{"compound": "GeTiO4", "space_group": "P-3m1", "method": "DFT-PBE", "volume per atom [Å3/atom]": 23.2}
{"compound": "wurtzite MgTe", "space_group": "P63mc", "method": "DFT-r2SCAN", "volume per atom [Å3/atom]": 33.8, "lab value": "volume 33.00 Å³/atom (diffraction)"}
{"compound": "TiN", "system": "-1.5% biaxial strain in the (001) plane", "method": "MEAM (force field)", "E(ε) − E(0) [meV per atom]": 9.812, "mean in-plane stress σ∥ (positive = tensile) [GPa]": -11.29}
{"compound": "Zr4HfO10", "space_group": "R-3m", "system": "+1% biaxial strain in the (0001) plane", "method": "HSEsol", "computed band-gap energy [eV]": 4.98}
{"compound": "GeC5", "space_group": "P3m1", "method": "GFN1-xTB (tight binding)", "volume per atom [Å3/atom]": 7.6}
{"compound": "GdFePt", "space_group": "Imma", "method": "PET-OMat-S (machine-learned potential)", "volume per atom [Å3/atom]": 17.8}
{"compound": "SrAl2ZrO6", "space_group": "P4/mmm", "method": "GW (G₀W₀@PBE)", "computed band-gap energy [eV]": 3.14}
{"compound": "GeSi2O6", "space_group": "C222", "method": "HSE06@PBE", "computed min. direct gap [eV]": 6.242}
{"compound": "AlSc2In2N5", "space_group": "R3m", "method": "DFT-PBE", "density [g cm⁻³]": 5.997, "average nearest-neighbor distance ⟨dNN⟩ [Å]": 2.231, "a-axis lattice constant [Å]": 3.206, "lattice constant c [Å]": 38.87, "⟨dNN⟩ (Al site, 6-fold coordination) [Å]": 2.161}
{"compound": "AsNbSe4", "system": "2D form", "method": "DFT-PBEsol", "formation enthalpy [eV per atom]": -0.32}
{"compound": "GaIn3Sb4", "space_group": "Amm2", "system": "+1.2% uniaxial strain along [010]", "method": "DFT-PBEsol", "volume per atom [Å3/atom]": 33.3}
{"compound": "TaWSSe3", "space_group": "P3m1", "system": "-2% uniaxial strain along [11-20]", "method": "PBE+D3(BJ)", "near-Fermi-level density of states (DOS, window half-width ≈ 0.2 eV) [states/eV per atom]": 0.444, "E(ε) − E(0) [meV per atom]": 4.590, "applied uniaxial stress (σ > 0 for tension) [GPa]": -3.782}